With r2SCAN+rVV10, we obtain for Ti₂N₂Se (space group P-3m1) (non-spin-polarized) a formation energy of -1.56 eV/atom.
With DFT (r2SCAN), we obtain for NpNBr (space group P4/nmm) a formation energy of -1.84 eV/atom.
Calculations on Mn₃Hf₃BAs₂ (space group P-62m) with DFT (r2SCAN) yield a magnetic moment of 0.91 μB/atom.
Calculations on the (110) surface of Rb4LiSiO4 (space group I-4) with DFT (PBE) yield a work function of 1.89 eV.
Calculations on Lu₂OCl₄ (space group P4₂/nnm) with DFT (r2SCAN) yield a magnetic moment of 0.00 μB/atom.
Calculations on fergusonite NbYO₄ (space group C2/c) with DFT (r2SCAN) yield a formation energy of -3.46 eV/atom.
When Ni3Gd (R-3m) is measured, the net moment is 1.64 μB/atom (roughly). With DFT (r2SCAN), we obtain for Ni₃Gd (space group R-3m) a magnetic moment of 1.64 μB/atom.
Calculations on the (100) surface of IrBaGe₃ (space group I4mm) with r2SCAN+rVV10 yield a surface energy of 1.07 J/m2.
With our DFT code (PBE, 216 sites), we obtain for the neutral VV center in 3C-SiC with a back Sn atom under (−1, −1, +0.5)% strain a zero-field splitting D of 1048 MHz, a contact coupling a of ¹³C at C1 of 87.5 MHz and a dipolar coupling b of ¹³C at C1 of 18.8 MHz.
With r2SCAN with spin-orbit coupling, we obtain for HfCl₂ (space group R-3m) a spin splitting at the valence edge in r2SCAN of 0.000 meV, a Rashba coefficient of the valence edge in r2SCAN of 0.00 eV Å, a spin splitting at the conduction edge in r2SCAN of 0.000 meV, a Rashba coefficient of the conduction edge in r2SCAN of 0.00 eV Å and a valley splitting of the valence edge in r2SCAN of 0.000 meV.
Calculations on Ra7Ba25O32 (space group Pm-3m) with DFT (r2SCAN) yield a density of 6.57 g/cm³, an energy above competing phases of 7 meV/atom and a cohesive energy of 5.08 eV/atom.
Calculations on YBO₃ (space group R-3c) with DFT (r2SCAN) yield a density of 4.13 g/cm³, an energy above competing phases of 32 meV/atom and a cohesive energy of 7.11 eV/atom.
Experimentally, CaO (Fm-3m) has a volume of 13.94 Å³/atom (298 K, diffraction). With DFT (r2SCAN), we obtain for CaO a volume of 13.8 Å³/atom.
With VASP (PBEsol), we obtain for Si with 1×10¹⁷ cm⁻³ B at +0.165% strain (remark: the next with an even envelope) a splitting to the next level of 10.8 meV.
With DFT (r2SCAN), we obtain for Eu₂OF₂ (space group P-3m1) a volume of 16.2 Å³/atom.
Calculations on the (013) surface of Ir₂Si (space group Pnma) with DFT (r2SCAN) yield a surface energy of 2.13 J/m2.
With r2SCAN+rVV10, we obtain for Al₄TlAs₃S₂ (space group I4₁md) a density of 4.23 g/cm³ and a cohesive energy of 3.97 eV/atom.
Experiment gives GaAgO2 (Pna21) a band gap of 2.19 eV (powder). Calculations on α-GaAgO₂ with hybrid DFT (HSE06) yield a calculated least direct gap of 3.47 eV.
With r2SCAN+rVV10, we obtain for Pd₅Hf₃Na (space group P4/nmm) a formation energy of -0.66 eV/atom.
With DFT (r2SCAN), we obtain for NiCsAs (space group Pnma) a formation energy of -0.45 eV/atom.
Calculations on the (001) surface of CuGeP₂ (space group I-42d) with DFT (r2SCAN) yield a work function of 5.11 eV.
Calculations on HgSb2O6 (space group P-31m) with optB86b-vdW yield a magnetic moment of 0.00 μB/atom.
With DFT (r2SCAN), we obtain for AuLiNa (space group Pnma) a magnetic moment of 0.00 μB/atom.
Calculations on PtIr₃ (space group R-3m) with DFT (r2SCAN) yield a density of 22.13 g/cm³, an energy above competing phases of 35 meV/atom, a cohesive energy of 6.73 eV/atom and a states at Fermi level of 1.04 per eV per atom.
With DD-RSH-CAM, with the vacuum from r2SCAN+rVV10, we obtain for the (110) surface of Zn₃HgS₄ (space group I-42m) an ionisation energy by DD-RSH-CAM of 6.93 eV and an electron affinity by DD-RSH-CAM of 3.95 eV.
With our DFT code (PBEsol), we obtain for SiO2: α-quartz with 1 O, 1 P and 3 H added, and 1 Si removed, in charge state +1, structure 201a10 an energy from the start of -0.92 eV.
With hybrid DFT (HSE06), we obtain for BaLi₂I₄ (space group I422) a calculated band gap of 4.60 eV.
With DFT (PBE), we obtain for Mg₃Ca₂BaSi₃ (space group P4/nmm) a magnetic moment of 0.00 μB/atom.
With r2SCAN+rVV10, we obtain for Y₂O₂BrCl (space group P4mm) a hole self-trapping energy of 0.40 eV and a depth of the self-trapped hole's level of 1.24 eV.
With r2SCAN+rVV10, we obtain for the (001) surface of Ba₄Ge₄H (space group Pmm2) a surface energy of 0.37 J/m2.
With PBEsol with the dimer method, we obtain for the Tl primary knock-on atom in GaAs strained by +1% a barrier against return of 0.105 eV.
Measurements on LaS2 (phase not stated) find a formation enthalpy of -656 kJ/mol (298 K). With DFT (r2SCAN), we obtain for monoclinic LaS₂ a formation energy of -2.15 eV/atom.